Ta$_{24}$W$_7$Ge (Fm$\bar{3}$m) by r2SCAN => formation energy from the elements -0.04 eV per atom
ZrSn$_2$F$_8$ (C2/m) by r2SCAN+rVV10 => formation energy from the elements -3.15 eV per atom
Ca$_{16}$Sn$_{15}$SbO$_{48}$ (P$\bar{1}$) by r2SCANh => formation energy from the elements -2.47 eV per atom
Zr4AsTe5 (Cm) by r2SCAN+rVV10 => formation energy from the elements -1.09 eV per atom
InAsTe$_3$ (P2$_1$/c) by r2SCAN+rVV10 => formation energy from the elements -0.07 eV per atom
Ta$_3$Al (Pm$\bar{3}$n), without spin polarization by r2SCAN => formation energy from the elements -0.15 eV per atom [measured: Ta3Al (phase not stated): formation enthalpy -37.2 kJ/mol, or -0.0964 eV/atom (298 K, Knudsen effusion mass spectrometry)]
CeCu2Si (Cmcm) by r2SCAN => formation energy from the elements -0.43 eV per atom
VMo$_5$ (Cmmm) by r2SCAN => formation energy from the elements -0.08 eV per atom
Y5Ga3 (C2/c) by r2SCAN => formation energy from the elements -0.60 eV per atom
AlZr$_6$N$_4$ (P6$_3$/mmc) by r2SCAN => formation energy from the elements -1.51 eV per atom
Er$_3$Cu$_3$Sb$_4$ (I$\bar{4}$3d) by r2SCANh => formation energy from the elements -0.86 eV per atom
La$_2$PdO$_4$ (Cmce) by r2SCAN => formation energy from the elements -2.84 eV per atom
tetragonal Nb$_5$Ge$_3$ by r2SCAN => formation energy from the elements -0.54 eV per atom
Sr$_2$InNbO$_6$ (I4/m) by r2SCAN => formation energy from the elements -2.89 eV per atom
Ba$_4$Ag$_3$In (Pmm2) by r2SCAN => formation energy from the elements -0.32 eV per atom
Sc$_5$Rh$_2$Al$_4$ (Pbam) by r2SCAN => formation energy from the elements -0.72 eV per atom
bcc Co by r2SCAN => formation energy from the elements -0.01 eV per atom [measured: Co (β, fcc, Fm-3m): formation enthalpy 0.11 kcal/mol (298 K, relative to α hexagonal Co)]
YPt$_2$Si$_2$ (P4/nmm) by r2SCAN => formation energy from the elements -1.17 eV per atom
ScFeB4 (Pbam) by r2SCAN => formation energy from the elements -0.64 eV per atom
Ag$_8$Cd$_4$Ge$_3$IrTe$_{12}$Se$_4$ (Cm) by r2SCAN+rVV10 => formation energy from the elements -0.15 eV per atom
PbFCl-type PbIF by r2SCAN+rVV10 => formation energy from the elements -1.69 eV per atom
Zr$_3$AsTe$_3$ (P2$_1$/m) by PBEsol => formation energy from the elements -1.01 eV per atom
CuMgO2 (Cmme) by r2SCAN+rVV10 => formation energy from the elements -1.88 eV per atom
Y5V2O12 (P-1) by r2SCAN+U => formation energy from the elements -3.51 eV per atom
BaRu2Ga2B (P4/mmm) by r2SCAN => formation energy from the elements -0.47 eV per atom
HfTaGaC (P$\bar{3}$m1) by r2SCAN => formation energy from the elements -0.70 eV per atom
Y$_2$Ti$_3$O$_9$ (Pmc2$_1$) by r2SCAN => formation energy from the elements -3.55 eV per atom
Ti2Al (I4/mcm) by r2SCAN => formation energy from the elements -0.19 eV per atom
AlCrO$_3$ (P2$_1$/m) by r2SCAN+U+rVV10 => formation energy from the elements -2.79 eV per atom
Si$_2$BP (I$\bar{4}$2d) by r2SCAN => formation energy from the elements -0.21 eV per atom
CuBe$_2$GaSe$_4$ (I$\bar{4}$2m) by r2SCAN+rVV10 => formation energy from the elements -0.73 eV per atom
BaUO$_4$ (Pbcm) by r2SCAN => formation energy from the elements -3.44 eV per atom [measured: formation enthalpy -1994 kJ/mol (compiled experimental value)]